Calculated properties

DFT-r2SCAN gives cubic VPt3 in No. 221 an atomic volume of 15 A^3/atom. When it is measured, the volume is 14.59 Å³/atom (diffraction).

r²SCAN+rVV10 gives rhombohedral Ag2PtF6 in No. 148 an atomic volume of 14 A^3/atom.